{"compound": "lanthanum scandium molybdenum oxide (La2ScMoO6)", "space_group": "P21/c, No. 14", "method": "DFT-r2SCAN", "average volume per atom [Å³/atom]": 13.3}
{"compound": "V2O5 (divanadium pentoxide)", "space_group": "Fdd2, No. 43", "method": "DFT-r2SCAN", "average volume per atom [Å³/atom]": 19.0, "lab value": "V2O5 (Pmmn): volume 12.80 Å³/atom (292 K, diffraction)"}
{"compound": "As2O3 (arsenious oxide)", "space_group": "P1, No. 1", "method": "r2SCAN+D4", "average volume per atom [Å³/atom]": 16.7, "lab value": "As2O3 (P21/c): volume 15.30 Å³/atom (diffraction)"}
{"compound": "calcium titanium tin oxide (Ca4TiSn3O12)", "space_group": "R3, No. 146", "method": "DFT-HSE06", "average volume per atom [Å³/atom]": 13.0}
{"compound": "holmium iridium copper silicide (Ho3Ir2Cu4Si6)", "space_group": "I4/mmm, No. 139", "method": "DFT-r2SCAN", "average volume per atom [Å³/atom]": 15.7}
{"compound": "vanadium beryllium germanide (VBeGe)", "space_group": "Pnma, No. 62", "method": "DFT-PBE", "average volume per atom [Å³/atom]": 12.1}
{"compound": "intermetallic Co6ZnGa", "space_group": "Fm-3m, No. 225", "method": "DFT-r2SCAN", "average volume per atom [Å³/atom]": 11.5}
{"compound": "lanthanum molybdenum oxide (La4Mo2O9)", "space_group": "I-4, No. 82", "method": "DFT-PBE", "average volume per atom [Å³/atom]": 16.2}
{"compound": "Pb2P2Se6 (lead selenohypodiphosphate)", "space_group": "P21/c, No. 14", "method": "r2SCAN+rVV10", "average volume per atom [Å³/atom]": 26.0}
{"compound": "lanthanum thorium iron antimonide (LaTh2FeSb6)", "space_group": "C2, No. 5", "method": "DFT-r2SCAN", "average volume per atom [Å³/atom]": 28.5}
{"compound": "CsTaSe3", "space_group": "P63/mmc", "method": "HSEsol", "average volume per atom [Å³/atom]": 29.6}
{"compound": "cesium potassium cadmium phosphide (Cs2K3Cd5P5)", "space_group": "Amm2, No. 38", "method": "DFT-r2SCAN", "average volume per atom [Å³/atom]": 30.3}